Simulation summary

Ti2NbNi3Cu3Al3 in Imm2, at 15 GPa; DFT-PBEsol; electronic density of states near the Fermi level (within about 0.4 eV): 0.351 states/eV per atom
Ti2CoRuSi2 in R3m; DFT-PBEsol; mean atomic volume: 15 Å³/atom
CaV2In4 in I4/mmm; DFT (LDA) (remark: not the ground state); electronic density of states near the Fermi level (within about 0.2 eV): 0.901 states/eV per atom; spin polarisation near the Fermi level: -2.52 %; maximum site-projected spin moment: 0.125 μ_B
CdAl2O4 in Imma, +3% isotropic strain within the (001) plane; DSH; calculated direct band gap: 5.018 eV
MnGaAl3 in Imma, spins alternating (110) planes; DFT (r2SCAN); mean atomic volume: 16 Å³/atom
Cs2RbFeF6 in I4/m; DFT (r2SCAN); net magnetization: 0.5 μ_B/atom
TiPd2Ag4 in C2/m, under an applied pressure of 5 GPa; WC; calculated E_gap: 0.0 eV
HfV2SnS8 in P2/m, constrained to the TiV2SnS8 lattice; rVV10; net magnetization: 0.1 μ_B/atom
BaFeCoP2 in C2; hybrid DFT (HSE06); electronic density of states near the Fermi level (within about 0.4 eV): 0.286 states/eV per atom
Ba2Pd4Sn3Bi in P-4m2; DFT-PBEsol; E_f: -0.7 eV per atom
LiRuNiGa in F-43m; TM; electronic density of states near the Fermi level (within about 0.2 eV): 0.766 states/eV per atom; mean Fermi velocity ⟨v_F⟩: 4.072 10⁵ m/s
NiPt3Si8 in Pm-3m, -1.2% isotropic strain within the (110) plane; DFT-PBEsol; mean atomic volume: 15 Å³/atom
Zr4NiIn in P4/mcc, under an applied pressure of 6 GPa; PBEsol+DMFT; calculated E_gap: 0.0 eV
Ti4GeC2P in P-6m2, +0.5% uniaxial strain along [11-20]; DFT (r2SCAN); unit-cell edge length a: 3.146 angstrom; lattice parameter c: 12.14 angstrom; crystallographic density D_x: 5.080 g/cm^3; average nearest-neighbour interatomic distance: 2.263 angstrom; minimum first-shell distance around Ge: 2.743 angstrom; largest Ge–ligand distance in the first coordination shell: 2.744 angstrom
ordered Hg0.4Cd0.6S0.8Te0.2 in R3m, +2.25% isotropic strain within the (10-10) plane; DFT (r2SCAN); strain perpendicular to the (10-10) plane: -2.543 %
BaGaBO4 in Pnma; DFT-PBEsol (remark: doubtful: two programs disagree under PBEsol); hole eff. mass (directional harmonic avg.): 2.326 m₀
BaSb3 in P21/c, -3.6% isotropic strain within the (001) plane; hybrid DFT (HSE06); largest Ba–ligand distance in the first coordination shell: 3.929 angstrom; strain perpendicular to the (001) plane: 3.175 %
Hf4NbC4 in I4/m, -3% isotropic strain within the (001) plane; TPSS; electronic density of states near the Fermi level (within about 0.2 eV): 0.441 states/eV per atom
Sr3PbSn2O9 in P-3m1; hybrid DFT (HSE06); calculated direct band gap: 2.248 eV
C6H3I3 in P212121, under an applied pressure of 3 GPa; r2SCAN+D3(BJ); mean atomic volume: 16 Å³/atom [experiment: C6H3I3 (P212121) at ambient pressure: volume 18.62 Å³/atom (161 K, diffraction)]
HfSc2Cu in P4/mmm; PET-OMat-S (machine-learned potential); frequency of the lowest Γ-point optical mode (negative values denote imaginary frequencies): 103.3 cm⁻¹
Mg5AgIn in P4/mmm; DFT (r2SCAN); mean atomic volume: 22 Å³/atom
Na2IrBr5 in P4/mmm; DFT-PBEsol; E_f: -0.9 eV per atom
Sc5Ag4In in P4/mmm, +0.75% isotropic strain within the (001) plane; DFT-PBEsol; electronic density of states near the Fermi level (within about 0.2 eV): 0.864 states/eV per atom; strain energy: 0.599 meV per atom; mean biaxial stress (tension positive): 0.719 GPa